First-principles data

When W10O29 (space group P2/m) is calculated with r²SCAN, the volume is 14 Å³ per atom. In experiments on it, the volume is 13.67 Å³/atom (diffraction). When Ca6Sn2O (space group Fm-3m) is calculated with r2SCAN+rVV10, the volume is 26 Å³ per atom.